[SevenNet-0 (machine-learned potential)] TaNb5C3N3 (space group Cm): lowest optical phonon at the zone centre (negative if imaginary) = 28.46 cm⁻¹
[DFT-PBE] rhombohedral KAsF6, +3% uniaxial strain along [11-20], other dimensions held: lowest optical phonon at the zone centre (negative if imaginary) = 19.95 cm⁻¹, mean electronic relative permittivity = 1.921, long-wavelength refractive index (mean over directions) = 1.386
[GFN1-xTB (tight binding)] In2AlP3 (space group I-4m2): shear modulus (Hill average) = 27.44 GPa, Young's modulus (Hill average) = 72.83 GPa, elastic constant C11 = 113.2 GPa, elastic constant C12 = 42.41 GPa, elastic constant C13 = 58.02 GPa, elastic constant C33 = 88.55 GPa
[DFT-PBE] L12 Fe3Pd (space group Pm-3m, No. 221), at 3 GPa, started as P4/mmm: volume = 12.7 Å³ per atom; vs expt.: Fe3Pd (Pm-3m) at ambient pressure: volume 13.91 Å³/atom (diffraction)
[DFT-r2SCAN] Mn2Cu3NiO6 (space group C2/m, No. 12): magnetic moment = 0.75 μB per atom
[DFT-PBE] ordered Ge0.25Si0.75C (space group Cm, No. 8), -2% biaxial strain in the (001) plane: volume = 11.0 Å³ per atom
[DFT-PBE] NbBi (space group I4_1md, No. 109): lattice constant a = 3.854 Å, lattice constant c = 12.53 Å, density = 10.77 g/cm³, mean distance to the nearest neighbour = 2.890 Å, shortest distance from Nb to its first shell of neighbours = 2.890 Å, longest distance from Nb to its first shell of neighbours = 2.896 Å
[DFT-r2SCAN] Hf3Ni2Si3 (space group Cmcm), -3% biaxial strain in the (001) plane: density of states within about 0.4 eV of the Fermi level = 0.481 states/eV per atom